r2SCAN+D3(BJ) run on SrZnO2 (R-3m), under an applied pressure of 6 GPa finished: volume = 17.0 Å^3/atom [expt.: SrZnO2 (Pnma) at ambient pressure: volume = 13.90 Å³/atom (diffraction)]
PET-OMAD-S (machine-learned potential) run on SnGeSSe (R3m), (0001) in-plane biaxial strain of +1.5% finished: volume = 23.1 Å^3/atom
PBEsol+D3(BJ) run on orthorhombic SiS2 (remark: doubtful: it relaxed to a cell whose proportions differ from the given one's by over 8%) finished: volume = 22.0 Å^3/atom [expt.: volume = 24.96 Å³/atom (diffraction)]
TM run on Sc3AuIn2Al3 (P-62m) finished: volume = 19.5 Å^3/atom
DFT (r2SCAN) run on AlVO4 (P2/c), under an applied pressure of 3 GPa finished: volume = 9.0 Å^3/atom
DFT-PBEsol run on Cd2SeS (C2/m) finished: volume = 21.0 Å^3/atom
DFT (r2SCAN) run on Li2HgSiSe2Te2 (Fmm2) finished: volume = 27.3 Å^3/atom
MACE-MPA-0 (machine-learned potential) run on CrMo2Fe6Si3 (Immm) finished: volume = 11.5 Å^3/atom